Calculated properties

Formula; Symmetry; System; Method; Remark; Atomic volume [Å^3/atom]; expt.
Cs2K2OIBr; I4mm, #107; -; MACE-MPA-0 (machine-learned potential); -; 39.7; -
Zr2Ti; I4/mmm; -; PBEsol; -; 20.2; -
TaHf2W3; P4/mmm, #123; -; HSE06; -; 17.8; -
Cd3Hg2Zn3S8; P3m1, #156; (0001) biaxial strain, ε = -2%; PET-MAD-S 1.6+D3(BJ) (machine-learned potential); -; 22.4; -
CuAt; F-43m, #216; -; PET-MAD-S 1.6 (machine-learned potential); -; 29.8; -
Ta2NbWRu2; Cmmm; +1.5% uniaxial strain along [001]; PBEsol; -; 15.9; -
Ba2PdO4; Cmmm, #65; -; SevenNet-l3i5 (machine-learned potential); -; 20.3; -
GaAl2B2Sb5; R3m; -0.5% uniaxial strain along [0001]; r2SCAN0; -; 24.1; -
TiHf2; Cmmm; -; BEEF-vdW; -; 20.7; -
SrMg2Pb2; I4/mmm, #139; -; HISS; -; 30.7; -
MnCuGa; P6_3/mmc, #194; -; r2SCAN; doubtful; 13.6; -
PtMn; P4/mmm, #123; +0.8% strain applied along the [001] axis; r2SCAN; -; 14.8; unstrained PtMn (P4/mmm): volume = 13.79 Å³/atom (diffraction)
K2SrMgP2; P-4m2, #115; -; r2SCAN; -; 30.1; -
Pb3SnS4; Amm2, #38; (001) biaxial strain, ε = +1.6%; optB86b-vdW; -; 25.8; -
Li2Ag2TiS4; I-42m, #121; -; rev-vdW-DF2; -; 20.6; -
CrAs2; P63/mmc; -; MACE-MPA-0 (machine-learned potential); doubtful: it relaxed to a cell whose proportions differ from the given one's by over 8%; 16.5; -
Föppl-structure lithium peroxide; -; -; vdW-DF3-opt2; -; 8.1; volume = 8.37 Å³/atom (diffraction)
AgNi; Pm-3m; -; LDA; -; 13.0; -
Cd3Mg2STe4; R3m, #160; -; r2SCAN; -; 32.5; -
Cr2IrRh; P4/mmm, #123; -; r2SCAN; -; 12.7; -
Mo3N; P6_322, #182; -; r2SCAN; -; 13.1; -
AlB2-type ScB2; P6/mmm; +1.5% uniaxial strain along [0001]; OFR2; -; 10.2; unstrained ScB2 (P6/mmm): volume = 10.08 Å³/atom (diffraction)
Nb3Mo3AlSn; R3; -; PET-OMAD-S (machine-learned potential); -; 16.6; -
ZrPd2Au; I4/mmm, #139; -; HSE06; -; 16.6; -
Hg2Cd4SeTe5; P3m1, #156; -; LDA; -; 31.9; -
MgCuZnCdSe4; I-4, #82; -; LDA; -; 23.5; -
SnPbGe3Si3; Pm; -; r2SCAN; -; 24.9; -
ScCu4Ga; F-43m, #216; -; SCAN+rVV10; -; 13.2; -
Mg3ZnO4; Pm-3m, #221; pressure: 20 GPa; PBEsol; -; 8.6; -
stannite-type CZTSe; -; -; GAM; -; 25.5; volume = 22.93 Å³/atom (diffraction)
Al5As2P3; R3m, #160; (0001) biaxial strain, ε = +1.5%; r2SCAN+D4; -; 21.7; -
W3MoS5Se3; P3m1, #156; +0.8% strain applied along the [11-20] axis; r2SCAN+D3(BJ); -; 19.0; -